DFT results

LDA gives beta-beryllium oxide a theoretical direct gap Eg,dir of 7.240 eV. Experiment gives BeO (wurtzite, P63mc) a band gap of 10.5 eV (approximate value).

GW (G0W0@HSE06) predicts that CdTiO3 (cadmium titanate) [Pnma] has a theoretical direct gap Eg,dir of 3.828 eV. In experiments on CdTiO3 (Pnma), the band gap is 2.8 eV (powder, diffuse reflectance).

r2SCAN+D4+SOC gives LiSb3O4Br2 [Amm2] (+2% biaxial strain in the (100) plane, other dimensions held) a theoretical direct gap Eg,dir of 2.768 eV.

rev-vdW-DF2 gives AlS (aluminum monosulfide) [Cmcm] (cell parameters taken from GaS) a theoretical direct gap Eg,dir of 2.348 eV.

HSE06+D3 gives orthorhombic antimony selenide [Pnma] (+4.5% [001]/[010] shear strain) a theoretical direct gap Eg,dir of 1.460 eV, a directionally averaged hole effective mass (harmonic mean) of 0.643 mₑ, a strain energy Es of 4.073 meV/atom and a σ_shear of 1.036 GPa. Experimentally, unstrained Sb2Se3 (orthorhombic, Pnma) has a smallest direct gap of 1.17 eV (298 K).

rev-vdW-DF2 gives an ultrathin sheet of TiS2 (titanium disulfide) (cell parameters taken from HfS2) a theoretical direct gap Eg,dir of 0.583 eV.

GW (G0W0@HSE06) gives Bi2Si2O7 [C2/m] (+0.5% biaxial strain parallel to (001)) a theoretical direct gap Eg,dir of 4.180 eV.

evGW0@r2SCAN gives tetragonal silver indium selenide (uniaxially strained by +2.4% along [001]) a theoretical direct gap Eg,dir of 0.719 eV and a median of the optical transition energies of 4.650 eV. In the lab, unstrained AgInSe2 (chalcopyrite, I-42d) shows a band gap of 1.24 eV (300 K).

HSE06@PBE gives antifluorite Mg2Ge [Fm-3m] a theoretical direct gap Eg,dir of 1.709 eV. Experimentally, it has a smallest direct gap of 1.64 eV (antifluorite, E0 transition at k = 0, tentative assignment, electroreflectance).

evGW@r2SCAN gives SrAuO2 [C2/m] (-0.5% uniaxial strain along [010]) a theoretical direct gap Eg,dir of 3.994 eV.

QSGW gives pyrite-type tin dioxide a theoretical direct gap Eg,dir of 3.638 eV. Experiment gives SnO2 (P42/mnm) a band gap of 3.7 eV (n-type).

DD-RSH-CAM predicts that C2H4N2O2 [P21/c] (under 1.5 GPa pressure) has a theoretical direct gap Eg,dir of 6.937 eV.

LDA predicts that LaSH [P-6m2] (at 9 GPa) has a theoretical direct gap Eg,dir of 2.005 eV.

GW (G0W0@r2SCAN) predicts that MoW3O12 [I4mm] (+1% biaxial strain parallel to (110)) has a theoretical direct gap Eg,dir of 1.132 eV.

evGW0@PBEsol predicts that SiSn [P3m1] has a theoretical direct gap Eg,dir of 0.746 eV.

HSE predicts that NaLaZr2O6 [R3] has a theoretical direct gap Eg,dir of 5.636 eV.

DD-RSH-CAM gives β-lead(II) oxide a theoretical direct gap Eg,dir of 3.559 eV and a median of the optical transition energies of 6.346 eV. When PbO (P4/nmm) is measured, the smallest direct gap is 2.84 eV (300 K, optical absorption).

HSE gives RbCaClBr2 [Cmcm] (on the lattice of KCaClBr2) a theoretical direct gap Eg,dir of 6.178 eV.

PBE0 gives P2S7 [P-1] a theoretical direct gap Eg,dir of 3.622 eV.

evGW0@r2SCAN gives CH3SiNO [Pnma] (at 6 GPa) a theoretical direct gap Eg,dir of 8.715 eV.

r²SCAN predicts that β-MoSi2 [P6222] (-1% uniaxial strain along [11-20]) has a theoretical direct gap Eg,dir of 0.698 eV.

HSE predicts that body-centered cubic silver phosphate has a theoretical direct gap Eg,dir of 1.933 eV and a median of the optical transition energies of 10.61 eV.

HSE predicts that Cd4ZnS5 [R3m] has a theoretical direct gap Eg,dir of 2.220 eV.

DD-RSH-CAM gives C4H6Cl10Sn4 [P-1] a theoretical direct gap Eg,dir of 5.702 eV.

GGA-PBEsol gives TlRb2As [Amm2] a theoretical direct gap Eg,dir of 0.312 eV.

rev-vdW-DF2 gives CdI2-type MgI2 [P-3m1] a theoretical direct gap Eg,dir of 3.556 eV.

r2SCAN+D3(BJ) predicts that CBrN [P4/nmm] (under 1 GPa pressure) has a theoretical direct gap Eg,dir of 5.781 eV.

r²SCAN gives rhombohedral AlBiO3 [R3c] a theoretical direct gap Eg,dir of 3.475 eV.

GW (G0W0@HSE06) gives AlHg2CuTe4 [Pmn21] (uniaxially strained by -1% along [100]) a theoretical direct gap Eg,dir of 0.896 eV and a median of the optical transition energies of 4.132 eV.

HSE06+D3(BJ) gives IrSeBr [Pmmn] (cell parameters taken from IrSBr) a theoretical direct gap Eg,dir of 0.880 eV.

HSEsol predicts that PbCN2 (lead cyanamide) [P63/mmc] (cell parameters taken from SnCN2) has a theoretical direct gap Eg,dir of 2.749 eV.

HSEsol predicts that Yb4Sb2O [I4/mmm] (remark: 4f levels left out) has a theoretical direct gap Eg,dir of 1.298 eV.